Simulation summary

## strontium palladium bismuth antimonide Sr₄Pd₈Bi₃Sb (No. 42)
HSEsol results
V/N: 23.7 A^3/atom

## lithium gallium nitride Li₃GaN₂ (No. 206), -2% (110) biaxial strain
PBEsol results
V/N: 8.8 A^3/atom
experiment: unstrained Li3GaN2 (Ia-3): volume = 9.20 Å³/atom (diffraction)

## Ru₂RhNi₂Ga₅ intermetallic (No. 166), under uniaxial strain of -0.5% in the [0001] direction
LDA results
near-Fermi-level density of states (DOS, window half-width ≈ 0.2 eV): 0.407 states/eV per atom
energy relative to the unstrained structure: 0.254 meV atom⁻¹
uniaxial stress σ (positive in tension): -1.210 GPa

## PbSiP₂ (No. 156), cell parameters taken from PbSiAs₂
PBEsol results
near-Fermi-level density of states (DOS, window half-width ≈ 0.2 eV): 0.585 states/eV per atom
mean carrier speed at the Fermi energy: 4.572 10⁵ m/s

## Ag2SbScSe4 (Ama2)
r2SCAN results
V/N: 28.8 A^3/atom

## hafnium zirconium oxide HfZr₂O (No. 5)
MGGAC results
near-Fermi-level density of states (DOS, window half-width ≈ 0.2 eV): 0.544 states/eV per atom

## strontium ruthenium iron sulfide Sr₃RuFe₂S₉ (No. 164)
SCAN+rVV10 results
total magnetic moment per atom: 0.73 μB/atom

## Li3AgI4 (Pmm2)
MACE-MPA-0 (machine-learned potential) results
energy difference ΔE with respect to the I4̄2m ordered configuration: 0.491 meV atom⁻¹

## La₃Ru₂Sn₃ intermetallic (No. 12)
WC results
near-Fermi-level density of states (DOS, window half-width ≈ 0.2 eV): 0.599 states/eV per atom

## Mg₂SiO₄ (No. 36)
r2SCAN results
formation enthalpy: -2.92 eV per atom
experiment: Mg2SiO4 (forsterite, Pnma): formation enthalpy = -2174.4 kJ/mol (298 K, assessed for consistency with phase equilibria)

## ordered Mg₀.₄Zn₀.₆S₀.₄Te₀.₆ (No. 160), under uniaxial strain of -1% in the [11̄00] direction
HSE06 results
calculated E_g^dir: 1.579 eV
energy relative to the unstrained structure: 0.563 meV atom⁻¹
uniaxial stress σ (positive in tension): -0.601 GPa

## ordered Al₂Te₁.₅Se₁.₅ (No. 8)
r2SCAN results
harmonic mean of the directional hole effective masses: 0.605 mₑ

## SrGaSiH (No. 156), +2.4% (101̄0) biaxial strain
MS2 results
V/N: 19.5 A^3/atom
experiment: unstrained SrGaSiH (P3m1): volume = 19.00 Å³/atom (diffraction)

## In3BN2P2 (P3m1), at 1.5 GPa
PBEsol results
near-Fermi-level density of states (DOS, window half-width ≈ 0.2 eV): 0.111 states/eV per atom

## vanadium cobalt nickel silicide V₄CoNi₃Si₄ (No. 25), under an applied pressure of 8 GPa
r2SCAN results
lattice parameter a: 3.754 angstrom
cell parameter along the b axis: 3.758 angstrom
unit-cell edge length c: 10.93 angstrom
density ρ: 5.933 g cm⁻³
avg. NN distance r_NN: 2.281 angstrom
minimum first-shell distance around V: 2.262 angstrom

## Mn3IrRhTe8 (Cm), at 4 GPa
PBEsol results
total magnetic moment per atom: 0.50 μB/atom

## Pd3SeS5 (R3), -1% biaxial strain in the (0001) plane
v2-sregTM results
near-Fermi-level density of states (DOS, window half-width ≈ 0.2 eV): 0.284 states/eV per atom

## MgZrTe2 (P63/mmc), at 0.5 GPa
HSE06 results
V/N: 24.7 A^3/atom

## L12 TiPd₃, -3.6% [111] uniaxial strain, lateral dimensions fixed
r2SCAN results
near-Fermi-level density of states (DOS, window half-width ≈ 0.2 eV): 0.461 states/eV per atom
mean carrier speed at the Fermi energy: 2.421 10⁵ m/s
energy relative to the unstrained structure: 24.15 meV atom⁻¹
uniaxial stress σ (positive in tension): -14.98 GPa

## Fe₆PtNi intermetallic (No. 225), +2.25% (110) biaxial strain
PBEsol results
remark: doubtful
near-Fermi-level density of states (DOS, window half-width ≈ 0.2 eV): 1.072 states/eV per atom
DOS spin polarization near E_F: -58.05 %

## magnesium gold fluoride MgAu₂F₁₂ (No. 115), under an applied pressure of 1 GPa
LDA results
calculated E_g^dir: 0.899 eV

## RhCoRu₂Ni₂ intermetallic (No. 8), under an applied pressure of 8 GPa
PBEsol results
lattice parameter a: 5.169 angstrom
cell parameter along the b axis: 8.213 angstrom
unit-cell edge length c: 6.720 angstrom
density ρ: 11.42 g cm⁻³
avg. NN distance r_NN: 2.488 angstrom
minimum first-shell distance around Rh: 2.530 angstrom

## Y3PdNiCuSi3 (P-6)
PBEsol results
min. optical phonon freq. at Γ (imag. as negative): 110.0 cm-1

## ScAl4N5 (Immm), -2.4% biaxial strain in the (001) plane
r2SCAN results
harmonic mean of the directional hole effective masses: 0.521 mₑ
median of the energy distribution of optical transitions: 9.380 eV
mean in-plane normal stress in the tension-positive convention: -16.57 GPa